formula, space group, system, theory, remark, result, experimental value
Hg7SSe6, Imm2, -, DFT (PBEsol), -, mean atomic volume 28.5 Å³/atom, -
Hf₄Al₂CN, "P-3m1, trigonal", -, DFT (PBEsol), -, DOS within ~0.2 eV of E_F 0.358 states/eV per atom, -
Cd₂SnZnO₄, "Amm2, orthorhombic", at a pressure of 6 GPa, HSE06@PBE, -, calculated VBM–CBM gap 0.82 eV, -
wurtzite LiF, P63mc, +2% biaxial strain in the (11-20) plane, WC, -, mean atomic volume 10.7 Å³/atom, unstrained LiF (Fm-3m): volume = 8.17 Å³/atom (diffraction)
high-temperature tetragonal NbPO₅, -, initial space group P4/n, hybrid DFT (HSE06), -, calculated smallest direct gap 5.237 eV, -
BC₂N, "P222₁, orthorhombic", -, DFT (PBEsol), -, length of lattice vector a 3.582 Å; unit-cell parameter b 3.632 Å; c 3.587 Å; mass density 3.475 g/cm³; nearest-neighbor distance averaged over all atoms 1.547 Å; minimum distance from N to its nearest neighbors 1.550 Å, -
Cd₃SeTe₂, "P3m1, trigonal", uniaxially strained by +2% along [0001], bond-order (force field), -, strain energy 2.255 meV per atom; σ_uniaxial (tensile > 0) 1.134 GPa, -
HfGeTi2Se8, Pmm2, -, DFT (PBE), -, DOS within ~0.4 eV of E_F 0.319 states/eV per atom, -
Sm₂VW₃, "P6₃/mmc, hexagonal", -, DFT (PBE), -, mean atomic volume 20.1 Å³/atom, -
DyRuSi, "Pnma, orthorhombic", -, DFT (PBE), -, net magnetic moment μ 1.65 Bohr magnetons per atom, -
dhcp Al, -, initial space group P63/mmc, DFT (PBE), doubtful, average Fermi velocity 13.03 10⁵ m/s, -
TiSiC₂, "P6₃mc, hexagonal", -, PBE0, -, calculated smallest direct gap 2.705 eV, -